DFT results

At the PET-MAD-S 1.6 (machine-learned potential) level, alpha-Si3N4 in P31c (+0.8% uniaxial strain along [11-20]) shows a cell volume per atom of 10.5 A^3/atom. In the lab, unstrained Si3N4 (P31c) shows a volume of 10.49 Å³/atom (diffraction).

According to SevenNet-0 (machine-learned potential), Mg2Sb in Fm-3m has a cell volume per atom of 27.2 A^3/atom.

According to PET-OMat-S+D3(BJ) (machine-learned potential), MoSeS in C2/m has a cell volume per atom of 18.6 A^3/atom.

At the DFT-PBEsol level, In3NPAs in Imm2 shows a cell volume per atom of 22.5 A^3/atom.

According to DFT-PBE, RuCo4Si10 in C2/m (at 2 GPa) has a cell volume per atom of 13.0 A^3/atom.

According to PET-OMAD-S (machine-learned potential), Ni6MgAlC2 in P4/mmm (+1.5% biaxial strain in the (001) plane) has a cell volume per atom of 10.8 A^3/atom.

According to DFT-PBE, zinc-blende SiGe in F-43m (+0.75% biaxial strain in the (001) plane) has a cell volume per atom of 22.3 A^3/atom.

According to DFT (r2SCAN), In2AlAs3 in Pm (-2.4% uniaxial strain along [100]) has a cell volume per atom of 26.1 A^3/atom.

According to MACE-MPA-0 (machine-learned potential), Ta2SrCaO6 in P4/mmm has a cell volume per atom of 13.2 A^3/atom.

According to rigid-ion Morse (force field), SnZn4SiO8 in F-43m has a cell volume per atom of 10.5 A^3/atom.

According to DFT-PBE, cubic SrSi2 has a cell volume per atom of 23.5 A^3/atom. In experiments on it, the volume is 23.26 Å³/atom (diffraction).

At the LAK level, InN in P-6m2 shows a cell volume per atom of 13.5 A^3/atom. Experiment gives InN (P63mc) a volume of 15.39 Å³/atom (diffraction).

According to rev-vdW-DF2, ReMo3S4Te4 in Pm (+2.4% biaxial strain in the (001) plane) has a cell volume per atom of 21.8 A^3/atom.

According to PET-MAD-S 1.6 (machine-learned potential), NbTaHf2N4 in P-6m2 (P-6m2 order with 20% unlike pairs) has a cell volume per atom of 11.0 A^3/atom.

According to DFT-PBEsol, Ta2O5 in Pmmn (+0.75% biaxial strain in the (001) plane) has a cell volume per atom of 13.9 A^3/atom. In the lab, unstrained Ta2O5 (Pmmm) shows a volume of 12.73 Å³/atom (diffraction).

At the PBE+D3(BJ) level, SnVS4 in P3m1 (-0.75% biaxial strain in the (0001) plane) shows a cell volume per atom of 19.6 A^3/atom.

According to revTPSS, rocksalt BaO in Fm-3m has a cell volume per atom of 21.8 A^3/atom.

According to DFT-PBEsol, Si2CGe in P3m1 has a cell volume per atom of 15.7 A^3/atom.

According to SCAN, delta-HfN has a cell volume per atom of 11.3 A^3/atom. When HfN (Fm-3m) is measured, the volume is 11.53 Å³/atom (diffraction).

At the Stillinger-Weber (force field) level, ZnHgSeTe in P3m1 (-1.5% biaxial strain in the (11-20) plane) shows a cell volume per atom of 27.8 A^3/atom.

At the DFT-PBEsol level, AlScLa2O6 in P4/mmm shows a cell volume per atom of 11.8 A^3/atom.

At the SevenNet-0 (machine-learned potential) level, HfGeSi2O8 in I-4m2 (+1% biaxial strain in the (110) plane) shows a cell volume per atom of 10.5 A^3/atom.

According to DFT (r2SCAN), Ge5Si3C2 in Cm has a cell volume per atom of 17.0 A^3/atom.

At the PET-OMAD-S+D3(BJ) (machine-learned potential) level, Ga2InN3 in P3m1 (+1% biaxial strain in the (0001) plane) shows a cell volume per atom of 12.7 A^3/atom.